According to DFT (PBEsol), CaRhO [P42/mmc] has a volume of 15 Å^3/atom.
According to DFT (PBEsol), Pd₈PtLi₃ [R3̄m, rhombohedral] has an elastic stiffness coefficient c33 of 254.0 GPa, an elastic stiffness coefficient c44 of 25.63 GPa, a polycrystalline Poisson's ratio ν (Hill average) of 0.346, a longitudinal sound velocity v_l (polycrystalline) of 4.512 km s⁻¹, an aggregate shear-wave velocity V_S of 2.190 km s⁻¹ and a Debye characteristic temperature from elastic data of 287.9 K.
According to MACE-MPA-0 (machine-learned potential), CoTaScSi₂ [C2/m, monoclinic] (+2% biaxial strain parallel to (010)) has a volume of 15 Å^3/atom.
At the DFT-LDA level, γ-Si₃N₄ [Fd3̄m, cubic] (ε_[110] = -0.8%, uniaxial) shows a calculated band gap of 3.2 eV. Experiment gives unstrained Si3N4 (cubic spinel, Fd-3m) a band gap of 4.8 eV (powder, soft X-ray absorption and emission spectroscopy).
According to SevenNet-l3i5 (machine-learned potential), Fe₇MnTa₄Hf₄ [P4̄3m, cubic] has an incompressibility of 195 GPa.
According to DFT (PBEsol), SiN₂ [Pa3̄, cubic] (ε_[001] = -1.2%, uniaxial) (remark: doubtful) has a hole effective mass (harmonic mean over directions) of 0.702 mₑ.
According to r2SCAN meta-GGA, CrAlCa₂F₁₀ [P1̄, triclinic] (at 6 GPa) has a maximum atom-resolved spin moment of 2.843 μB.
According to HSE06+BSE, CAl4Cl6O [R3m] has a lowest direct exciton binding energy of 1.547 eV and a lowest dipole-allowed exciton energy of 2.016 eV.
According to DFT (PBEsol), Au₂Cs₄SbP [Amm2, orthorhombic] has an effective mass of electrons of 0.44 mₑ.
At the HSE06 hybrid DFT level, Bi₂NiMn₆ [P6̄2m, hexagonal] (-3% (101̄0) biaxial strain, out-of-plane dimension fixed) shows a DOS within ~0.2 eV of E_F of 0.181 states/eV per atom, a maximum atom-resolved spin moment of 4.435 μB, a strain energy per atom of 14.69 meV atom⁻¹ and an average in-plane stress (σ_xx + σ_yy)/2 (tensile > 0) of -4.191 GPa.
According to r2SCAN meta-GGA, In4Al3Sb7 [R3m] (+1.5% biaxial strain in the (0001) plane) has a strain energy per atom of 4.642 meV atom⁻¹ and an average in-plane stress (σ_xx + σ_yy)/2 (tensile > 0) of 1.484 GPa.
At the DFT (PBEsol) level, Al₃Ni₂Co₃Ti₂ [P4mm, tetragonal] (ε_[100] = +3%, uniaxial) shows a volume of 12 Å^3/atom.
According to HSE06+D3(BJ), As₄SO₇ [P1̄, triclinic] (at 1.5 GPa) has a calculated band gap of 3.9 eV.
At the MVS level, MgMo5Se8 [F-43m] (remark: doubtful: the gap is so narrow that the bands may be inverted) shows a hole effective mass (harmonic mean over directions) of 2.080 mₑ.
According to HSE06+D3, C₅FeO₅ [C2/c, monoclinic] has a volume of 16 Å^3/atom. When it is measured, the volume is 16.01 Å³/atom (diffraction).
According to AM05, In₂PdF₅ [P4/mmm, tetragonal] (-1% biaxial strain parallel to (001)) has a DOS within ~0.2 eV of E_F of 0.073 states/eV per atom.
At the PET-OMat-S (machine-learned potential) level, NiAu₆Co₂ [Fmmm, orthorhombic] (remark: without LO-TO splitting) shows an ω_max(Γ) of 202 1/cm.
According to r2SCAN meta-GGA, InCuAg₂S₄ [I4̄2m, tetragonal] (+1.6% biaxial strain parallel to (001)) has a volume of 22 Å^3/atom.
At the MVS level, ScCaNaF₆ [P3, trigonal] (at the lattice parameters of NaCaYF₆) shows a calculated minimum direct energy gap of 6.894 eV.
According to HSE06 hybrid DFT, Zn₂Pb₂S₃Te [Amm2, orthorhombic] has a calculated minimum direct energy gap of 1.872 eV.
At the SevenNet-l3i5 (machine-learned potential) level, TaMnRh6 [P4/mmm] shows an elastic stiffness coefficient c44 of 104.8 GPa, a polycrystalline Poisson's ratio ν (Hill average) of 0.344, a longitudinal sound velocity v_l (polycrystalline) of 5.181 km s⁻¹, an aggregate shear-wave velocity V_S of 2.527 km s⁻¹ and a Debye characteristic temperature from elastic data of 346.5 K.
According to r2SCAN+rVV10, VHf₂S₂Se₄ [P3̄m1, trigonal] (+1.6% axial strain along [0001] at fixed cross-section) has a net magnetic moment μ of 0.1 μ_B/atom.
According to PBEsol+SOC, MnN [I4/mmm, tetragonal] (+1% biaxial strain parallel to (001)) has a net magnetic moment μ of 0.0 μ_B/atom.
At the r2SCAN-L level, CrMo₂NbN₂ [P4mm, tetragonal] (+2% biaxial strain parallel to (001)) shows a net magnetic moment μ of 0.3 μ_B/atom.
At the HSE06 hybrid DFT level, tetragonal scheelite BiVO4 [I41/a] shows an effective mass of electrons of 1.07 mₑ.
According to DFT (PBEsol), La4TiPS2 [P2/m] has an enthalpy of formation of -1.2 eV atom⁻¹.
According to r2SCAN meta-GGA, AlCuAgCo [Pmmm, orthorhombic] has a calculated band gap of 0.0 eV.
At the r2SCAN+rVV10 level, Sn₃V₂S₆Se₄ [P3m1, trigonal] (remark: doubtful: the average over energy may be far from the value at the Fermi level itself, and can even change the other way) shows a DOS within ~0.4 eV of E_F of 0.347 states/eV per atom.
At the r2SCAN meta-GGA level, VLi₃O₄ [P2/c, monoclinic] (ε_[010] = -1%, uniaxial) shows a calculated band gap of 2.5 eV. Measurements on unstrained VLi3O4 (Pmn21) find an optical gap of 3.87 eV (single crystal, UV-visible transmission edge).
According to MS2, Li2BaSnSTeSe2 [Cm] (remark: doubtful: it includes the strain energy of another functional's geometry) has an enthalpy of formation of -1.2 eV atom⁻¹.
At the MS2 level, NbW2Pt2Al4 [C222] (at 2 GPa) (remark: doubtful: the average over energy may be far from the value at the Fermi level itself, and can even change the other way) shows a DOS within ~0.2 eV of E_F of 0.680 states/eV per atom.
According to DFT (PBEsol), AlCuZr [Imma, orthorhombic] has an enthalpy of formation of -0.4 eV atom⁻¹.